DFT results

Ru3NbTi2 [P4/mmm, #123], (101)-oriented surface, 8.7 Å slab | BEEF-vdW (remark: doubtful: it includes the strain energy of another functional's geometry) | surface energy: 2.76 J/m²
Rh8Ir [I4/mmm, #139], (001)-oriented surface, 3.8 Å slab | r2SCAN+D3(BJ)+SOC (remark: doubtful: it includes the strain energy of another functional's geometry) | surface energy: 3.13 J/m²
PdRhY2 [P4/mmm, #123], point defect Li(Pd), sublattice concentration 1/8 | MACE-MPA-0 (machine-learned potential) | substitution energy: 1.68 eV
Sc8AsP3Se4 [R-3m, #166] | PBEsol | volume: 19.1 Å³ per atom
BiPbCsCl6 [P312, #149], (11-20)-oriented surface, 7.3 Å slab | PET-OMat-S (machine-learned potential) | surface energy: 0.11 J/m²
Pd2MgCa2 [Immm, #71], (010)-oriented surface, 11.7 Å slab | HSE06 | density of states within about 0.2 eV of the Fermi level: 0.389 states/eV per atom
CaLaYAg [P4mm], (110) surface, 10.2 Å film | GAM (remark: doubtful: it includes the strain energy of another functional's geometry) | surface energy: 0.84 J/m²
AuTlI6 [C2/m, #12], (100)-oriented surface, 14.7 Å slab | PBEsol | ionization energy: 5.72 eV
InAl2As2Sb [I-4m2], (100) surface, 8.5 Å film | r²SCAN | surface energy: 0.66 J/m²
CrPt5 [Cmmm], (010) surface, 11.7 Å film | r²SCAN | work function: 5.44 eV
silver copper sulfide (AgCuS) [Pnma, #62] | LDA | calculated smallest direct gap: 0.531 eV; vs measured: AgCuS (room-temperature orthorhombic (beta), Cmc21): band gap 0.9 eV (optical diffuse reflectance)
ordered Hg0.2Zn0.8Te [I-4m2, #119] | r²SCAN | electron effective mass: 0.09 electron masses
TaIrCo [P63/mmc], (10-10) surface, 7.3 Å film | r²SCAN | work function: 3.68 eV
diindium tritelluride (In2Te3) [R-3c, #167], (10-11)-oriented surface, 6.1 Å slab | HSEsol (remark: doubtful: this k-mesh is coarse for a metal) | ionization energy: 5.75 eV
Ni3Co3Fe [P63/m, #176], point defect Ni(Co)×, vs. pure elements, 28 atoms/cell | PBEsol | formation energy: 0.07 eV
Ta2PdSe6 [C2/m], neutral Pd-on-Se antisite (site 3 of 3), 27-atom cell | LDA | density of states within about 0.4 eV of the Fermi level: 0.235 states/eV per atom
At2Br, sheet | r2SCAN+D4 | ionization energy: 6.15 eV
MgPSe3 [R-3, #148], ultrathin sheet, layer count 3 | HSE06+D3 | calculated band gap: 3.06 eV
Cu2V2O7 [Fdd2], (010) surface, 5.1 Å film | r²SCAN (remark: not the ground state) | magnetic moment: 0.18 μB per atom
K2LiGaAs2 [Cmce], (110) surface, 9.6 Å film | MACE-MPA-0 (machine-learned potential) | surface energy: 0.38 J/m²
Au4TiMg [P4/mmm, #123], (110)-oriented surface, 4.8 Å slab | PBEsol | surface energy: 1.14 J/m²
GaPt3Fe [C2/c, #15], (100)-oriented surface, 6.5 Å slab | PBEsol | magnetic moment: 0.71 μB per atom
MoCu7Au8 [Fmmm, #69], two dopants in close proximity | r2SCAN+SOC (remark: doubtful: it includes the strain energy of another functional's geometry) | interaction energy of the pair (negative for attraction): -1.532 eV
GaIn3P2As2 [R3m, #160], point defect N(P) (site 4 of 4), sublattice concentration 1/12 | r²SCAN | calculated gap between filled and empty levels: 0.038 eV